Calculated properties

Calculations on C₁₀H₁₀Fe (space group P2₁/c) (under 1 GPa pressure) with HSEsol yield a computed energy band gap of 4.85 eV.
With MACE-MPA-0 (machine-learned potential), we obtain for Ta₃Cr₅ (space group P4/mmm) a bulk modulus K of 234 GPa.
With r2SCAN+D3(BJ), we obtain for La₆SiC₂I₆ (space group C2/m) a formation energy per atom of -1.35 eV atom⁻¹.
With HSE, we obtain for In₂GaBN₄ (space group Amm2) a computed smallest direct gap of 1.361 eV.
Calculations on Sr4Li3AgTe4F4 (space group I-42m) (-3% uniaxial strain along [110], other dimensions held) with r²SCAN yield a computed energy band gap of 2.84 eV.
Calculations on CrAl (space group Fd3̄m) (+3% (110) biaxial strain) with PET-OMat-S (machine-learned potential) yield a mean atomic volume of 13.5 Å³/atom.
With GGA-PBEsol, we obtain for NaHgPbSb (space group F4̄3m) a longitudinal acoustic velocity (polycrystalline average) of 2.478 km s⁻¹, a polycrystalline shear wave velocity of 1.096 km s⁻¹ and a Debye temperature (elastic) of 122.3 K.
With HSE06+D3(BJ), we obtain for C₂₆H₂₆F₂N₂S₃ (space group P1̄) a computed smallest direct gap of 1.656 eV.
Calculations on NaNbWO₆ (space group P4̄2₁m) (-0.5% (001) biaxial strain) with r²SCAN (remark: doubtful) yield a conduction-band effective mass of 0.91 mₑ.
With GGA-PBEsol, we obtain for PbGe₂S₃ (space group P2₁/m) a ⟨dNN⟩ (S site, 6-fold coordination) of 2.786 Å.
With rSCAN, we obtain for SnSi3CGe3 (space group P3m1) (remark: doubtful: it includes the strain energy of another functional's geometry) a formation energy per atom of 0.23 eV atom⁻¹.
Calculations on CH₄ (methane) (space group I4̄3m) with mBJ yield a strong-absorption onset (α = 10 μm⁻¹) of 12.68 eV, a reflectance (589 nm) of 1.477 %, a RI at 589 nm of 1.277, an imaginary part of the refractive index at 589 nm of 0.000, a RI at 193 nm of 1.315 and an imaginary part of the refractive index at 193 nm of 0.000.
Measurements on AgAlSe2 (I-42d) find a band gap of 2.55 eV. Calculations on chalcopyrite silver aluminum selenide (space group I4̄2d) with r²SCAN yield a computed energy band gap of 1.71 eV.
Calculations on 1T-titanium diselenide with r2SCAN+D3(BJ) yield a DOS near EF (about ±0.2 eV) of 0.222 states/eV per atom and a mean carrier speed at the Fermi energy of 3.231 10⁵ m/s.
With SevenNet-0 (machine-learned potential), we obtain for La₂In₂Ge₂O (space group I4/mmm) a bulk modulus K of 52 GPa.
Calculations on CaPd₆Bi (space group Cmmm) (P4/mmm-ordered) with SevenNet-l3i5 (machine-learned potential) yield a mean atomic volume of 17.6 Å³/atom.
Calculations on GeSi₄C (space group Imm2) (uniaxially strained by +2.4% along [010]) with r²SCAN yield a maximum first-shell Si–neighbour separation r_max of 2.420 Å and an average lateral strain of -0.515 %.
With OFR2, we obtain for Cd₂WNbN₄ (space group P6̄m2) a mean atomic volume of 11.6 Å³/atom.
When CrPt3 (Pm-3m) is measured, the net moment is 0.63 μB/atom (from the magnetisation, on an annealed alloy). With BEEF-vdW, we obtain for L12 CrPt3 (space group Pm-3m) (-3% biaxial strain in the (110) plane) a net magnetization of 0.68 Bohr magnetons per atom.
Calculations on Pb₄CdS₄Te (space group I4/m) with r²SCAN yield a mean atomic volume of 27.2 Å³/atom.
With PET-OMat-S (machine-learned potential), we obtain for Pb2CoWO6 (space group Fm-3m) a bulk modulus K of 139 GPa.
With BEEF-vdW, we obtain for Pd3Ni2AgIn2 (space group R3m) a DOS near EF (about ±0.2 eV) of 0.613 states/eV per atom.
Calculations on Li₂SrGeSe₄ (space group I4̄2m) (under 1.5 GPa pressure) with GGA-PBEsol yield a mean atomic volume of 22.7 Å³/atom.
Calculations on MgLa₂Li₃Al₄ (space group P4̄m2) with r²SCAN yield a DOS near EF (about ±0.2 eV) of 0.720 states/eV per atom.